Computed values

formula	space group	system	theory	remark	atomic volume [Å³ per atom]	experiment
RuIrGeSi	#65	-	SevenNet-l3i5 (machine-learned potential)	-	14.0	-
Ca2Pd2Cd	#71	-	HSE	-	23.1	-
TiTa2Si2C5	P3m1	-	LDA	-	12.0	-
Y2ScAlN4	R3m	-	PET-OMAD-S (machine-learned potential)	-	12.0	-
K2SF4Cl2	I4/m	-	GGA-PBEsol	-	21.5	-
InGaP2	#65	1.5 GPa	N12	-	23.0	-
Ag2AuZn3	#166	-	MACE-MPA-0 (machine-learned potential)	-	16.6	-
Mg2Cu3Sb	#166	-	MACE-MPA-0 (machine-learned potential)	-	16.9	-
RbCsPb2As2	#12	-	LDA	-	33.5	-
GaAlPN	#25	-	TM	doubtful: the cell isn't fully relaxed	15.0	-
HgSc4As4S	#160	-	GGA-PBEsol	-	27.2	-
Mg6Zn2N	#123	-	SG4	-	17.2	-
TaRuRh2	#123	-	HSE	-	14.3	-
GeSb4STe6	#164	-	rVV10	-	31.8	-
Ca3SeC3	#65	+1.5% strain applied along the [010] axis	GGA-PBEsol	-	20.8	-
Mo3WO12	P1	-1.5% biaxial strain in the (001) plane	r2SCAN+SOC	-	12.9	-
V2NbSb	#40	-	r²SCAN	-	16.1	-
ScTiMn4	#216	(111) biaxial strain, ε = -1%	GGA-PBEsol	-	12.7	-
RbCa2O6I	R-3	-	r²SCAN	-	15.8	-
Na2MoBr6	#148	-1.5% strain applied along the [11-20] axis	rVV10	-	28.3	-
Mg2LaPd2	Fmmm	-	SOGGA	-	20.8	-
TiSn2Se6	C2/m	-2.4% uniaxial strain along [010]	r2SCAN+D3(BJ)	-	24.9	-
CsNaOsO4	#82	-	GGA-PBEsol	-	23.0	-
TlScF6	#148	-	HISS	-	17.7	-
TaAu2	#191	-	rMS-RPBEl	-	16.9	-
SnWMoS6	#8	-1% strain applied along the [010] axis	MACE-MPA-0+D3(BJ) (machine-learned potential)	-	19.5	-
PtZnSi4N4	#132	-	HSE	-	29.5	-
GeSiCSn	#160	-	PET-OMat-S (machine-learned potential)	-	19.0	-
AsSeI	#11	-	r2SCAN+D3(BJ)	-	30.4	AsSeI (P21/c): volume = 30.09 Å³/atom (diffraction)
Ca2CoNiN2	#47	-	r²SCAN	-	14.5	-
SrCaN4	C2	-	HSE03	-	14.2	-
C3Si2	#141	-	r²SCAN	-	9.3	-